First-principles data

InNbS₂ [P-6m2]
functional: HSE03
computed Eg: 0.0 eV

4H-CSi, started as P63mc (form 1)
functional: RPBE
computed Eg: 2.4 eV
measured: band gap 3.2 eV (4H, 298 K)

Li₂O₇P₂Pd [Imma]
functional: HSE06@PBE
computed Eg: 2.7 eV

PdSSe [P2₁/c], +1% uniaxial strain along [001]
functional: rVV10
computed Eg: 0.0 eV
measured: unstrained PdSSe (alloy, Pbca): band gap 0.65 eV

GeN₄Si₂ [Pm]
functional: DFT (PBE)
computed Eg: 3.5 eV

CdNaSb [Pnma], +1.6% biaxial strain in the (001) plane, other dimensions held
functional: PBEsol+D3(BJ)
computed Eg: 0.0 eV

Br₂MoN₂W [P-6m2]
functional: rev-vdW-DF2
computed Eg: 0.0 eV

CrMg₂O₈Se [Amm2]
functional: SCAN
computed Eg: 2.8 eV

ScAl3O6 [R-3], on the lattice of GaAl3O6
functional: HSE03
computed Eg: 7.1 eV

O₄RuTa [Cmmm], at 15 GPa
functional: DFT (LDA)
computed Eg: 0.0 eV

Mo₂SSe₃ [P3m1]
functional: PBE0@PBE
computed Eg: 1.8 eV

ZrNbC2 [R-3m]
functional: RPBE
computed Eg: 0.0 eV